tau-MnAl (P4/mmm): theory against experiment

Lattice constant c
- calculated, r²SCAN: 3.624 Å
- calculated, GGA-PBE: 3.498 Å
- measured: 3.608 Å (powder, synchrotron X-ray diffraction)

Lattice constant a
- calculated, r²SCAN: 2.719 Å
- calculated, GGA-PBE: 2.749 Å
- measured: 2.77 Å (τ, tetragonally distorted CsCl type)
- measured: 2.773 Å (powder, synchrotron X-ray diffraction)